First-principles data

Calculations on TcSeS (F-43m) with r2SCAN yield a total (electronic + ionic) dielectric constant of 17.7.
Calculations on Cd4 Cl6 O13 Te6 (P-1) with r2SCAN+D4 yield a total (electronic + ionic) dielectric constant of 23.0.
Calculations on Ag2 Cd1 Ge1 S4 (Pmn2<sub>1</sub>) with r2SCAN+rVV10 yield a total (electronic + ionic) dielectric constant of 9.1.
With r2SCAN+rVV10, we obtain for Ba1 Mg2 Sb2 (P-3m1) a total (electronic + ionic) dielectric constant of 14.3.
Calculations on B2 Be1 C2 (Pmc2<sub>1</sub>) with r2SCAN yield a total (electronic + ionic) dielectric constant of 10.3.
Calculations on Cl2 Hf1 K4 Te3 (P2<sub>1</sub>/m) with r2SCAN+rVV10 yield a total (electronic + ionic) dielectric constant of 10.3.
Calculations on ScP3O8F2 (C2) with r2SCAN yield a total (electronic + ionic) dielectric constant of 3.9.
With r2SCAN+rVV10, we obtain for cubic BaF<sub>2</sub> a total (electronic + ionic) dielectric constant of 7.4. Measurements on it find a static permittivity of 7.34.
Calculations on Hg1 I2 O2 Pb2 (C2/m) with r2SCAN+rVV10 yield a total (electronic + ionic) dielectric constant of 22.4.
With r2SCAN, we obtain for Br6 Ca1 Pb2 (Immm) a total (electronic + ionic) dielectric constant of 27.2.
With r2SCAN, we obtain for La1 Nb1 O6 Sr2 (P2<sub>1</sub>) a total (electronic + ionic) dielectric constant of 27.6. Measurements on Sr(La0.5Nb0.5)O3 (alloy, P21/c) find a static permittivity of 27.5 (ceramic, at 8.3 GHz).
With PBEsol, we obtain for Ba1 Hg1 O2 (P2<sub>1</sub>2<sub>1</sub>2) a total (electronic + ionic) dielectric constant of 12.3.
Calculations on Cl4 Na1 O1 Ta1 (C2) with r2SCAN+rVV10 yield a total (electronic + ionic) dielectric constant of 23.7.
Calculations on KSr3TaO6 (R-3c) with r2SCAN yield a total (electronic + ionic) dielectric constant of 19.5.
Calculations on F6 Li2 Si1 (P312) with r2SCAN yield a total (electronic + ionic) dielectric constant of 6.9.
With r2SCAN, we obtain for B1 O2 Rb1 (Fd-3m) a total (electronic + ionic) dielectric constant of 14.8.
With r2SCAN, we obtain for Bi2 S4 Sr1 (R-3m) a total (electronic + ionic) dielectric constant of 36.3.
With r2SCAN, we obtain for Cs1 O6 Te1 V1 (Ima2) a total (electronic + ionic) dielectric constant of 23.1.
With r2SCAN, we obtain for C3 Ca3 Co1 N3 (P6<sub>3</sub>/m) a total (electronic + ionic) dielectric constant of 12.8.
With HSE06, we obtain for CaFe2O4-type SrY<sub>2</sub>O<sub>4</sub> a total (electronic + ionic) dielectric constant of 19.3. Experiment gives SrY2O4 (Pnma) a static permittivity of 15.4 (polycrystal, microwave measurement at 11 GHz).
Calculations on Ba2ThTiO6 (R-3) with r2SCAN yield a total (electronic + ionic) dielectric constant of 48.2.
With r2SCAN, we obtain for Bi1 O8 Sm1 V2 (I4<sub>1</sub>32) a total (electronic + ionic) dielectric constant of 48.1.
Calculations on Ba1 Cl6 La1 Li1 (P3) with r2SCAN+rVV10 yield a total (electronic + ionic) dielectric constant of 13.6.
Calculations on C2 Cd1 O6 Rb2 (R-3m) with r2SCAN yield a total (electronic + ionic) dielectric constant of 7.3.
Calculations on Cl1 Rh1 Te1 (C2/m) with r2SCAN+D4 yield a total (electronic + ionic) dielectric constant of 13.1.
Calculations on half-Heusler LiZnAs (F-43m) with HSE06 yield a total (electronic + ionic) dielectric constant of 15.8. When it is measured, the static permittivity is 10 (zincblende).
Calculations on F6 Hf1 Rb2 (P-3m1) with r2SCAN yield a total (electronic + ionic) dielectric constant of 7.6.
With r2SCAN, we obtain for I2 Mg1 O6 (P2<sub>1</sub>) a total (electronic + ionic) dielectric constant of 6.8.
With r2SCAN, we obtain for B1 F6 Lu1 (Pbca) a total (electronic + ionic) dielectric constant of 5.4.
With r2SCAN, we obtain for Lu1 O12 Sm2 V3 (I4<sub>1</sub>/a) a total (electronic + ionic) dielectric constant of 15.5.
With r2SCAN+rVV10, we obtain for Br2 Cl2 Ge1 Rb2 (Fmm2) a total (electronic + ionic) dielectric constant of 13.1.
With r2SCAN, we obtain for Sm3NbO7 (Ama2) a total (electronic + ionic) dielectric constant of 37.0.